Computed values

crystal	symmetry	case	method	remark	result	measured
ZrS2 (zirconium disulphide)	-	ultrathin sheet, +2.4% in-plane uniaxial strain perpendicular to the shortest lattice vector	DFT-PBEsol	-	computed VBM–CBM gap 1.04 eV	-
TaNbRu2	P4/mmm	-1.6% biaxial strain in the (001) plane	DFT-PBEsol	-	computed VBM–CBM gap 0.00 eV	-
CaBe2Ge2-type Pt2SrAs2	-	-	SevenNet-l3i5 (machine-learned potential)	-	V/N 20.5 Å^3/atom	-
orthorhombic plumbous fluoride	-	-	DFT-PBEsol	without LO-TO splitting	maximum zone-center phonon frequency (no LO-TO splitting) 350 cm-1	PbF2 (Fm-3m): highest zone-centre phonon = 257 cm⁻¹ (300 K, Raman scattering)
FeCuBaYO5	P4mm	-	DFT-PBE	-	density of states N(E) averaged over approximately EF ± 0.2 eV 0.185 states/eV per atom; spin polarisation near the Fermi level -7.81 %; maximum local spin moment 3.285 μB	-
CuLiAg2Lu4S8	Cm	ε_biax = -0.75% in the (001) plane	PET-MAD-S 1.6 (machine-learned potential)	-	V/N 21.0 Å^3/atom	-
InMg6LiO8	P4/mmm	ε_biax = -0.75% in the (110) plane	DFT-PBE	-	me* 0.39 m₀	-
NbV2TiS8	Cmm2	-	DFT-PBEsol	-	formation energy from the elements -0.96 eV per atom	-
Ga2InScO6	R3	applied [1-100]–[11-20] shear of +1.5%	DFT-PBE	doubtful	hole conductivity effective mass (directional harmonic mean) 1.772 m₀	-
PtP2SnSe6	C2	+1% uniaxial strain along [001]	GW (G₀W₀@PBE)	-	computed minimum direct band gap 1.340 eV	-
TiSi2O6	C222	using the HfSi2O6 cell parameters	DFT-PBE	-	computed VBM–CBM gap 3.56 eV	-
cubic cadmium monosulfide	F-43m	-	PBE+D3(BJ)	-	shear modulus (VRH average) 15.84 GPa; aggregate Young's modulus Y (VRH) 43.52 GPa; elastic stiffness constant C11 68.86 GPa; elastic stiffness constant C12 51.93 GPa; elastic stiffness constant C44 24.07 GPa	CdS (hexagonal, P63mc): shear modulus = 15 GPa (293 K, polycrystal average from single-crystal data), Young's modulus = 42 GPa (polycrystal, 293 K)